Calculated properties

Crystal	Symmetry	Case	Functional	Remark	Result	expt.
monoclinic La2Mo4O15	P21/c	-0.5% biaxial strain in the (001) plane	r²SCAN	-	cell length a 9.028 Å; length of lattice vector b 12.74 Å; cell length c 13.99 Å; mass density 4.861 g/cm^3; average nearest-neighbor distance 1.818 Å; shortest Mo–X distance (X in the first shell) 1.710 Å	La2Mo4O15 (P21/c): a = 9.036 Å (X-ray and neutron powder diffraction, on the paper's own axes)
orthorhombic Cr3Fe5	Cmmm	-1% biaxial strain in the (001) plane	PBEsol	doubtful	cell length a 6.877 Å; length of lattice vector b 6.887 Å; cell length c 3.511 Å; mass density 8.693 g/cm^3; average nearest-neighbor distance 2.420 Å; shortest Cr–X distance (X in the first shell) 2.407 Å	-
orthorhombic Au3Ag2Zn	Cmmm	-0.5% uniaxial strain along [100]	r²SCAN	-	cell length a 4.106 Å; length of lattice vector b 12.45 Å; cell length c 7.915 Å; mass density 14.31 g/cm^3; average nearest-neighbor distance 2.804 Å; shortest Ag–X distance (X in the first shell) 2.807 Å	-
orthorhombic SnIn2GeP4	Fmm2	-1.5% biaxial strain in the (001) plane	r²SCAN	-	cell length a 7.842 Å; length of lattice vector b 9.252 Å; cell length c 10.52 Å; mass density 4.742 g/cm^3; average nearest-neighbor distance 2.422 Å; shortest Ge–X distance (X in the first shell) 2.312 Å	-
monoclinic RuFeP4	P2/m	+1% biaxial strain in the (001) plane	HSE06	-	cell length a 5.038 Å; length of lattice vector b 2.810 Å; cell length c 5.738 Å; mass density 5.740 g/cm^3; average nearest-neighbor distance 2.254 Å; shortest Fe–X distance (X in the first shell) 2.255 Å	-
cubic TiMnIrRu	F-43m	-	r²SCAN	-	cell length a 6.104 Å; mass density 11.57 g/cm^3; average nearest-neighbor distance 2.643 Å	-
tetragonal YRh2B2C	I4/mmm	-	r²SCAN	-	cell length a 3.768 Å; cell length c 10.35 Å; mass density 7.422 g/cm^3; average nearest-neighbor distance 1.917 Å; shortest Rh–X distance (X in the first shell) 2.178 Å; maximum distance from Rh to its first-shell neighbors 2.178 Å	-
rhombohedral Ti3O	R32	at 4 GPa	r²SCAN	-	cell length a 5.097 Å; cell length c 28.41 Å; mass density 4.975 g/cm^3; average nearest-neighbor distance 2.057 Å; shortest O–X distance (X in the first shell) 2.056 Å; maximum distance from O to its first-shell neighbors 2.061 Å	-